Simulation summary

Crystal, Space group, Case, Functional, Remark, Result, expt.
Sb2Te3, R-3m, +2% biaxial strain in the (0001) plane, PET-MAD-S 1.6+D3(BJ) (machine-learned potential), -, V/N 33.4 Å^3/atom, "unstrained Sb2Te3 (R-3m): volume = 31.97 Å³/atom (302 K, diffraction)"
ordered Ta0.4Nb0.6As, "C2/m, monoclinic", at 12 GPa, r²SCAN+D3(BJ), "doubtful: the cells may differ in a second way, such as a distortion that only some of them made, so their differences needn't come from the stated change", electronic density of states near the Fermi level (within about 0.2 eV) 0.361 states/eV per atom, -
Ti3P2Se3, "P-62m, hexagonal", -, DFT-PBE, -, electronic density of states near the Fermi level (within about 0.2 eV) 0.453 states/eV per atom, -
L12 Pt3Fe, "Pm-3m, cubic", -, SevenNet-0 (machine-learned potential), not the ground state, shear modulus (VRH average) 56.21 GPa; E_Hill 157.4 GPa; elastic constant C11 307.2 GPa; elastic constant C12 239.8 GPa; elastic constant C44 79.17 GPa; Poisson's ratio (Hill) 0.400, -
wurtzite AlN, P63mc, -, DFT-HSE06, -, calculated band-gap energy 5.38 eV, band gap = 6.0 eV (direct)
AlB2N2P, "Cm, monoclinic", -, HSE06@PBE, -, calculated minimum direct energy gap 2.921 eV, -
GeSnF4, P4/nmm, -, HSE06@PBE, -, calculated band-gap energy 3.75 eV, -
GeSi4, C2/m, +1% uniaxial strain along [010], DFT-PBE, -, "direction-averaged hole mass m_h (harmonic mean) 0.195 m₀; E(ε) − E(0) 0.956 meV per atom; uniaxial stress (+ tensile, − compressive) 1.484 GPa", -
YBiH2O4, Pm, -, DFT-PBE, -, V/N 12.2 Å^3/atom, -
BiSbTe3, Pmc21, +1.6% biaxial strain in the (001) plane, HSE06@PBE, -, calculated minimum direct energy gap 0.754 eV, -
cubic CsPbBr3, "Pm-3m, cubic", sheared by +5.4% between the [001] and [110] axes, revPBE, -, calculated minimum direct energy gap 1.538 eV, -
Hf2Au, "I4/mmm, tetragonal", (001) in-plane biaxial strain of +0.75%, DFT-PBEsol, -, electronic density of states near the Fermi level (within about 0.2 eV) 0.374 states/eV per atom; ⟨v_F⟩ 4.741 10⁵ m/s; E(ε) − E(0) 1.014 meV per atom; average in-plane stress (tensile positive) 1.091 GPa, -
Ga6P5As, "C222, orthorhombic", -, DFT-r2SCAN, doubtful, m_e* 0.42 m₀, -
CsAlSiO4, P63, -, SevenNet-l3i5 (machine-learned potential), -, B_0 67 GPa, "CsAlSiO4 (ABW framework type zeolite, orthorhombic, Pna21): bulk modulus = 42 GPa (298 K, third-order Birch-Murnaghan fit, synchrotron powder X-ray diffraction)"
Sn5C3Ge2, Imm2, -, PET-OMat-S (machine-learned potential), -, V/N 20.9 Å^3/atom, -
MoReS2Se2, P3m1, -, PBE+D3(BJ), -, lattice parameter a 3.184 angstrom; cell length c 12.39 angstrom; density 7.697 g/cm³; average distance from each atom to its closest neighbor 2.438 angstrom, -
MoP, "P-6m2, hexagonal", (0001) in-plane biaxial strain of -1.6%, DFT-PBE, -, electronic density of states near the Fermi level (within about 0.2 eV) 0.370 states/eV per atom; ⟨v_F⟩ 6.472 10⁵ m/s; E(ε) − E(0) 9.177 meV per atom; average in-plane stress (tensile positive) -6.283 GPa, -
W3MoS4Se4, Cm, -1.6% biaxial strain in the (100) plane, SevenNet-l3i5+D3(BJ) (machine-learned potential), -, E(ε) − E(0) 6.950 meV per atom; average in-plane stress (tensile positive) -3.812 GPa, -
ordered W0.75Mo0.25O3, "Amm2, orthorhombic", uniaxial strain ε = -1% along [100], PET-MAD-S 1.6 (machine-learned potential), -, V/N 14.0 Å^3/atom, -
ordered ZnSe0.2Te0.8, "R3m, rhombohedral", -, DFT-PBEsol, -, m_e* 0.10 m₀, -
CaLa2S4, "I-42d, tetragonal", (001) in-plane biaxial strain of -2%, DFT-PBEsol, doubtful, direction-averaged hole mass m_h (harmonic mean) 0.788 m₀, -
TaPbSe2, "P-6m2, hexagonal", uniaxial strain ε = -1% along [11-20], DFT (LDA), -, V/N 23.0 Å^3/atom, unstrained TaPbSe2 (P-6m2): volume = 23.96 Å³/atom (diffraction)
CrNiAs2Se6, C2, at 2 GPa, DFT-PBE, -, total magnetic moment per atom 0.20 Bohr magnetons per atom, -
GeSi2O6, "C222, orthorhombic", (001) in-plane biaxial strain of +2.25%, DFT-PBE, -, calculated band-gap energy 4.39 eV, -